Calculated properties

Crystal; Space group; Case; Method; Remark; Result; measured
hexagonal Ag3V; P6_3/mmc; -; DFT (LDA); doubtful: it includes the strain energy of another functional's geometry; formation energy per atom 0.39 eV/atom; -
CrGaB2O6; R-3; +0.75% uniaxial strain along [0001]; PBEsol+DMFT; -; "maximum dynamically screened moment of a d shell in the paramagnetic state 2.967 μ_B; largest instantaneous d-shell moment m_inst 3.095 μ_B"; -
monoclinic C6H6N2O4S; Cc; 1.5 GPa; rVV10; doubtful; harmonic mean of the directional hole effective masses 2.575 m_e; -
orthorhombic Pt4Co2Fe3Mn; Pmm2; -; SCAN+rVV10; -; total magnetic moment per atom 1.87 Bohr magnetons per atom; -
Cr7Ge; Pm-3; -; r2SCAN+rVV10; -; volume per atom 11.6 Å^3/atom; -
monoclinic MnSn2Se3S3; Cm; -; HISS; -; theoretical electronic band gap 0.20 eV; -
ZrTiGe2Se2; P4mm; on the lattice of ZrTiSi2Se2; DFT-r2SCAN; -; "shear modulus (VRH average) 69.97 GPa; polycrystalline Young's modulus (Hill) 174.2 GPa; elastic stiffness constant C11 257.4 GPa; elastic stiffness constant C12 89.28 GPa; elastic stiffness constant C13 90.89 GPa; elastic stiffness constant C33 99.58 GPa"; -
monoclinic Mg4S2I3Br; Cm; -; HISS; -; theoretical electronic band gap 3.82 eV; -
tetragonal ordered HgSe0.5S0.5; P-4m2; -; DFT-PBEsol; -; volume per atom 27.1 Å^3/atom; -
orthorhombic Cd3MgSe3Te; Pmm2; +1% (001) biaxial strain, out-of-plane dimension fixed; PET-OMAD-S (machine-learned potential); -; "energy relative to the unstrained structure 1.994 meV per atom; mean in-plane stress (negative in compression) 1.357 GPa"; -
hexagonal Ir3Nb; P6_3/mmc; -; rSCAN; -; DOS within ~0.2 eV of E_F 0.362 states/eV per atom; -
antiperovskite SnCa3O; -; -; DFT-r2SCAN; -; volume per atom 22.5 Å^3/atom; volume 22.59 Å³/atom (diffraction)
C15 Al2Ho; -; -; DFT-PBEsol; not the ground state; formation energy per atom -0.43 eV/atom; -
tetragonal CdPdCs2Br6; I4/mmm; -; DFT (LDA); -; median optical excitation energy 3.797 eV; -
TaRhNi4; F-43m; +2% biaxial strain in the (111) plane, other dimensions held; DFT-r2SCAN; -; theoretical electronic band gap 0.00 eV; -
La4SnSe3; I4/mmm; -; PET-OMat-S (machine-learned potential); -; volume per atom 30.4 Å^3/atom; -